DFT-PBEsol gives lanthanum scandium oxide (La<sub>3</sub>ScO<sub>6</sub>) (R3) (+0.8% isotropic strain within the (0001) plane) an out-of-plane strain normal to (0001) of -0.654 %.

DFT-PBE predicts that indium gallium phosphide (InGa<sub>3</sub>P<sub>4</sub>) (R3m) has a hole conductivity effective mass (directional harmonic mean) of 0.206 m0.

Experiment gives Ag2S (P21/c) a volume of 18.90 Å³/atom (diffraction). PBE+D3 predicts that silver sulfide (Pn-3m) (remark: doubtful) has a cell volume per atom of 25.9 Å³/atom.

DFT-PBEsol gives vanadium tin germanide (V<sub>2</sub>SnGe) (Pmmm) (under 8 GPa) a distance from vanadium to the furthest atom in its first coordination sphere of 2.979 Å and a (V − V<sub>0</sub>)/V<sub>0</sub> of -5.005 %.

LAK predicts that the Rh-Ni-Al compound RhNiAl<sub>2</sub> (P4/mmm) (remark: doubtful: it includes the strain energy of another functional's geometry) has an E<sub>f</sub> of -0.84 eV/atom.

DFT-PBEsol predicts that lead platinum oxide (Pb<sub>4</sub>PtO<sub>6</sub>) (R-3c) has an E<sub>f</sub> of -0.93 eV/atom.

SCAN predicts that B6O (R-3m) (-4.5% uniaxial strain along [0001], other dimensions held) has a calculated electronic band gap of 2.25 eV.

GFN1-xTB (tight binding) gives niobium tungsten molybdenum sulfide (NbW<sub>2</sub>MoS<sub>8</sub>) (P3m1) (under 2 GPa) a density of electronic states g(E) within roughly 0.4 eV on either side of the Fermi level of 0.257 states/eV per atom.

WC predicts that the Ru-Co-Pt-Ni compound RuCo<sub>2</sub>Pt<sub>3</sub>Ni<sub>2</sub> (P4mm) (remark: doubtful: it includes the strain energy of another functional's geometry) has an E<sub>f</sub> of -0.02 eV/atom.

PET-OMat-S (machine-learned potential) predicts that TaNbV2O10 (Pm) (+1% biaxial strain in the (100) plane) has a cell volume per atom of 17.0 Å³/atom.

DFT-PBEsol predicts that mercury zinc selenide (HgZnSe<sub>2</sub>) (P3m1) (strained +4.5% in shear between [11-20] and [1-100]) has a strain energy of 2.669 meV/atom and a shear stress of 0.757 GPa.

As measured, unstrained TiO2 (anatase, I41/amd) has a hole mass of 0.8 m_e. PBE+U gives TiO2 (P3121) (+1% uniaxial strain along [11-20], other dimensions held) (remark: doubtful) a hole conductivity effective mass (directional harmonic mean) of 1.732 m0.